rock-salt ZrN, uniaxially strained by +1% along [110] / PET-OMAD-S (machine-learned potential) / volume 12 Å³/atom; vs experiment: unstrained ZrN (Fm-3m): volume = 11.99 Å³/atom (diffraction)
ordered Y$_{3}$Sc$_{0.5}$In$_{0.5}$N$_{4}$ [No. 12], uniaxially strained by +1.5% along [001] / PBE / hole mass (harmonic mean over directions) 0.498 m_e / energy relative to the unstrained cell 2.460 meV/atom / uniaxial stress, positive in tension 3.796 GPa
ordered Hg$_{0.5}$Mg$_{0.5}$S$_{0.75}$Se$_{0.25}$ [No. 156] / r2SCAN / density 5.141 g/cm³ / mean distance to the nearest neighbour 2.515 Å / lattice constant a 4.158 Å / lattice constant c 13.48 Å / mean distance from the Mg site to its 4 nearest neighbours 2.519 Å
ordered CdS$_{0.75}$Te$_{0.25}$ [No. 156], (0001) biaxial strain, ε = -3.6% / r2SCAN / lowest optical phonon at the zone centre (negative if imaginary) 21.33 cm⁻¹
VMn3N [Pm-3m] / SevenNet-l3i5 (machine-learned potential) (remark: without LO-TO splitting) / highest zone-center phonon frequency 650 cm-1
SrMgH$_{4}$ [No. 36] / LDA (VWN) / computed smallest direct gap 2.966 eV
CdZn3S2Te2 [P-4m2] / PBE / lattice constant a 4.187 Å / lattice constant c 11.84 Å / density 5.024 g/cm³ / mean distance to the nearest neighbour 2.525 Å / shortest distance from S to its first shell of neighbours 2.420 Å / longest distance from S to its first shell of neighbours 2.431 Å
CsCl-type MgPd / PBE (remark: doubtful) / mean Fermi velocity 7.895 10⁵ m/s
PI$_{3}$ [No. 148], at a pressure of 4 GPa / r²SCAN+D3(BJ) / volume 31 Å³/atom
HfZr2Ti2N5 [Immm], -0.5% biaxial strain in the (001) plane / PBEsol / volume 11 Å³/atom
MnP-type VAs, (010) biaxial strain, ε = +3% / PBE / volume 16 Å³/atom
Ru5Pt3 [P-6m2], +2.4% biaxial strain in the (0001) plane / PBEsol / computed band gap 0.0 eV
ZnTe [P63mc] / PBEsol (remark: without LO-TO splitting) / highest zone-center phonon frequency 198 cm-1; vs experiment: ZnTe (zinc blende, F-43m): highest zone-centre phonon = 177 cm⁻¹ (single crystal, 300 K, off-resonance Raman)
VNiGeSi [No. 31] / PET-OMat-S (machine-learned potential) / shear modulus (Hill average) 42.51 GPa / Young's modulus (Hill average) 116.8 GPa
Y$_{5}$GaN$_{6}$ [No. 187] / HSE06 / computed smallest direct gap 2.014 eV
TiMo2NbS8 [P3m1] / PBE+D3(BJ) / volume 18 Å³/atom
In$_{3}$GaN$_{3}$As [No. 156] / GFN1-xTB (tight binding) (remark: without LO-TO splitting) / highest zone-center phonon frequency 450 cm-1
AuAlTe$_{2}$ [No. 166] / LDA (remark: doubtful: it includes the strain energy of another functional's geometry) / formation energy -0.1 eV/atom
Au$_{2}$O$_{3}$ [No. 43] / MACE-MPA-0 (machine-learned potential) / volume 14 Å³/atom; vs experiment: volume = 12.95 Å³/atom (diffraction)
ordered Mg$_{0.25}$Zn$_{0.75}$S$_{0.5}$Se$_{0.5}$ [No. 156], uniaxially strained by -2.25% along [0001] / r2SCAN (remark: without LO-TO splitting) / highest zone-center phonon frequency 391 cm-1
Cu3Au-type Ni$_{3}$Pt, (001) biaxial strain, ε = +1.5% / PBE / density of states within about 0.2 eV of the Fermi level 1.650 states/eV per atom / mean Fermi velocity 2.489 10⁵ m/s / spin polarisation near the Fermi level -68.45 % / largest spin moment on one atom 0.735 μB / energy relative to the unstrained cell 4.121 meV/atom / mean in-plane stress, positive in tension 3.579 GPa
NbMoS$_{4}$ [No. 187], uniaxially strained by +1.5% along [11$\bar{2}$0] / optB88-vdW / density of states within about 0.2 eV of the Fermi level 0.448 states/eV per atom
zinc-blende SnC [No. 216] / r2SCAN / volume 16 Å³/atom
MnCrGa$_{2}$ [No. 225], shear strain of +0.75% between the [110] and [001] directions / LDA / net magnetic moment 1.0 μB/atom
MgGeP$_{2}$ [No. 33] / r2SCAN / formation energy -0.4 eV/atom
ScGa2AlN4 [P-42m] / PBEsol (remark: without LO-TO splitting) / highest zone-center phonon frequency 693 cm-1
NiSi2 [Fm-3m] / optB88-vdW / elastic constant C44 61.17 GPa / Poisson's ratio (Hill average) 0.349 / longitudinal speed of sound in a polycrystal 6.410 km/s / transverse speed of sound in a polycrystal 3.087 km/s / elastic Debye temperature 432.4 K
PdNi$_{3}$Ge$_{2}$Si$_{2}$ [No. 6] / LDA / density of states within about 0.2 eV of the Fermi level 0.284 states/eV per atom
GdCo$_{4}$B$_{4}$ [No. 137], uniaxially strained by +2.4% along [110] / PBE / lattice constant a 5.060 Å / lattice constant c 6.975 Å / density 8.117 g/cm³ / mean distance to the nearest neighbour 2.009 Å / shortest distance from Co to its first shell of neighbours 2.049 Å / longest distance from Co to its first shell of neighbours 2.133 Å; vs experiment: unstrained GdCo4B4 (P42/nmc): a = 5.043, c = 7.049 Å (298 K)
AgCuO [No. 63], (100) biaxial strain, ε = -3% / PBE+D3(BJ) / mean electron effective mass 2.88 m_e
InGaO$_{3}$ [No. 155], (0001) biaxial strain, ε = -0.75% / PBE / energy relative to the unstrained cell 1.590 meV/atom / mean in-plane stress, positive in tension -2.679 GPa
VMn6SbO12 [C2/m] / PBE+U / lattice constant a 10.44 Å / lattice constant b 7.886 Å / lattice constant c 7.298 Å / β of the conventional cell 133.5 °